Calculated properties

| Crystal | Symmetry | Case | Functional | Remark | Result | lab value |
|---|---|---|---|---|---|---|
| hexagonal Fe$_3$Mn$_3$P$_4$Ti | P$\bar{6}$m2, hexagonal | - | DFT-r2SCAN | - | density 6.26 g/cm³; energy above competing phases 76 meV/atom; cohesive energy 4.41 eV/atom; states at Fermi level 0.60 per eV per atom | - |
| hexagonal CFMgO$_3$Rb | P$\bar{6}$c2, hexagonal | - | DFT-HSE06 | - | calculated band gap 6.85 eV | - |
| Cs2KAgCl6 | Fm-3m | - | DFT-r2SCAN | - | volume 32.3 Å³/atom | - |
| 3R-tungsten disulfide | R3m, rhombohedral | - | r²SCAN+D4 | - | volume 18.2 Å³/atom | volume 17.74 Å³/atom (diffraction) |
| tetragonal Cs$_2$Hg$_3$Te$_4$ | P4$_2$/mbc, tetragonal | - | r²SCAN+rVV10 | the crystal is unstable | energy given off on taking up O2 3.99 eV per molecule | - |
| cubic cesium iodide (CsI) | Fm$\bar{3}$m, cubic | - | r²SCAN+rVV10 | - | energy of formation -1.76 eV/atom | CsI (Pm-3m): formation enthalpy -337 kJ/mol (298 K) |
| hexagonal BeCaSi | P6$_3$/mmc, hexagonal | - | DFT-r2SCAN | - | energy of formation -0.40 eV/atom | - |
| 2H-cesium nickel fluoride | - | - | DFT-PBE | - | density 4.41 g/cm³; energy above competing phases -45 meV/atom; cohesive energy 3.96 eV/atom | - |
| rhombohedral Cr$_3$I$_4$Li$_3$S$_4$ | R3m, rhombohedral | - | DFT-r2SCAN | the magnetic order is undecided | largest atomic moment 2.82 μB; magnetisation 0.31 T; lead of parallel spins over the best other order 0.0 meV per magnetic atom | - |
| orthorhombic Cl$_3$KPb | Pnma, orthorhombic | - | r²SCAN+rVV10 | - | volume 27.9 Å³/atom | - |
| monoclinic potassium magnesium carbonate (K$_2$Mg(CO$_3$)$_2$) | Cm, monoclinic | - | PBE0 | - | calculated band gap 6.79 eV | - |
| trigonal AlBaF$_6$Rb | P3m1, trigonal | - | DD-r²SCANH with spin-orbit coupling | - | calculated band gap 13.59 eV | - |
| orthorhombic magnesium sulfate (MgSO$_4$) | Cmcm, orthorhombic | start: r²SCAN | GW (G0W0@r²SCAN) | - | calculated band gap 9.69 eV | - |
| tetragonal Cl$_6$CuTi | P$\bar{4}$2$_1$m, tetragonal | - | r²SCAN+U | the magnetic order is undecided | net moment 0.12 μB/atom | - |
| double perovskite AgAuCl$_6$Cs$_2$ | I4/mmm, tetragonal | - | DFT-r2SCAN | - | shear modulus 10 GPa; Young's modulus 24 GPa | - |
| triclinic O$_5$TeTl$_4$ | P$\bar{1}$, triclinic | - | G0W0 with the Bethe-Salpeter equation (from r²SCAN) | estimated for the indirect exciton, with the direct one at 2.62 eV | calculated optical gap by G0W0 and the Bethe-Salpeter equation 2.51 eV | - |